r2SCAN+rVV10, at 300 K with vibrations gives La2NiGa10 (I4/mmm) a mean atomic volume at T = 300 K (r²SCAN, lattice vibrations included) of 18.93 Å^3/atom.
r2SCAN, at 300 K with vibrations gives LaPt4B (P6/mmm) a mean atomic volume at T = 300 K (r²SCAN, lattice vibrations included) of 16.90 Å^3/atom.
r2SCAN, at 300 K with vibrations gives ferroelectric LiNbO3 (R3c) a mean atomic volume at T = 300 K (r²SCAN, lattice vibrations included) of 10.76 Å^3/atom. As measured, it has a volume of 10.61 Å³/atom (293 K, diffraction).
r2SCAN, at 300 K with vibrations gives MgHf3N (magnesium hafnium nitride) (No. 63) a mean atomic volume at T = 300 K (r²SCAN, lattice vibrations included) of 17.92 Å^3/atom.